Computed values

PbClI (#216); GGA-PBE; volume: 35.8 Å³/atom
Li$_2$MgPb (#225); LDA; volume: 18.5 Å³/atom; vs experiment: volume = 19.49 Å³/atom (diffraction)
chalcopyrite magnesium germanium arsenide; PET-OMAD-S (machine-learned potential); volume: 24.6 Å³/atom
VReS2Te2 (P-6m2), under biaxial strain of -0.75% in the (0001) plane; PBE+D3(BJ); volume: 18.5 Å³/atom
LiSbSe2 (Pmmm); r²SCAN; volume: 22.8 Å³/atom
Rb2HgF4 (I4/mmm), at 0.5 GPa; r²SCAN; volume: 20.4 Å³/atom
Pb2HfTiO6 (Fm-3m), +2.25% biaxial strain in the (001) plane; GGA-PBEsol; volume: 13.3 Å³/atom
ordered Sc$_{0.25}$Al$_{0.75}$N (#8), +2% biaxial strain in the (100) plane; GGA-PBE; volume: 11.8 Å³/atom
lithium iron phosphate (LiFePO$_4$) (#82), spins alternating (101) planes; GGA-PBE; volume: 12.4 Å³/atom; vs experiment: LiFePO4 (Pnma): volume = 10.41 Å³/atom (293 K, diffraction)
CuNiRh4S8 (F-43m); GGA-PBE; volume: 16.8 Å³/atom
tetragonal strontium hafnate; GGA-PBE; volume: 14.0 Å³/atom
Cu$_4$O$_2$SeS (#3), -0.75% biaxial strain in the (001) plane; GGA-PBEsol; volume: 14.0 Å³/atom
Mn2SeSO8 (Amm2), +2% biaxial strain in the (001) plane; CHGNet 0.3.0 (machine-learned potential); volume: 13.6 Å³/atom
ordered Ta$_5$Ge$_{1.5}$Si$_{1.5}$ (#42), +1% uniaxial strain along [100]; GGA-PBE; volume: 16.5 Å³/atom
half-Heusler LuPtBi; r²SCAN; volume: 24.2 Å³/atom
W$_2$MoSi$_6$ (#21), +1.5% uniaxial strain along [100]; PET-OMAD-S (machine-learned potential); volume: 13.4 Å³/atom
B4NPSb2 (R3m), at 1 GPa; PET-MAD-S 1.6 (machine-learned potential); volume: 13.6 Å³/atom
CrNbCN (#160); MACE-MPA-0 (machine-learned potential); volume: 9.7 Å³/atom
pyrite-type platinum diantimonide; GGA-PBEsol; volume: 22.5 Å³/atom; vs experiment: volume = 22.28 Å³/atom (diffraction)
AgCuCoSn (#216); LDA (remark: doubtful); volume: 14.2 Å³/atom
Nb$_3$CN$_2$ (#59), -3% biaxial strain in the (001) plane; GGA-PBE; volume: 10.6 Å³/atom
TaVSe$_5$ (#6), at 1.5 GPa; PBE+D3(BJ); volume: 23.8 Å³/atom
InHF$_2$ (#123), -0.8% biaxial strain in the (001) plane; PBEsol+D3(BJ); volume: 15.9 Å³/atom
B3 aluminum phosphide; CHGNet 0.3.0+D3(BJ) (machine-learned potential); volume: 20.2 Å³/atom
ordered SnSe$_{0.5}$Te$_{0.5}$ (#166), +3% uniaxial strain along [1-100]; LDA; volume: 28.3 Å³/atom
La2O2Se (P-3m1), -2% biaxial strain in the (0001) plane; GGA-PBE; volume: 20.4 Å³/atom; vs experiment: unstrained La2O2Se (P-3m1): volume = 20.44 Å³/atom (diffraction)
AlGa2N3 (Imm2), +1% biaxial strain in the (001) plane; PET-OMat-S (machine-learned potential); volume: 11.5 Å³/atom
CuBiO$_2$ (#99); optB88-vdW; volume: 14.6 Å³/atom
SnGeS3Se (Ima2), -1.5% biaxial strain in the (001) plane; GGA-PBE; volume: 23.0 Å³/atom
rock-salt lithium bromide (#225), at 15 GPa; PET-OMAD-S (machine-learned potential); volume: 15.0 Å³/atom; vs experiment: LiBr (Fm-3m) at ambient pressure: volume = 20.81 Å³/atom (diffraction)
ThTc$_2$Si$_2$ (#139), -1.6% biaxial strain in the (001) plane; SevenNet-l3i5 (machine-learned potential); volume: 17.8 Å³/atom
TiSi2O6 (C222), C222 order with 67% unlike pairs; SevenNet-l3i5 (machine-learned potential); volume: 16.0 Å³/atom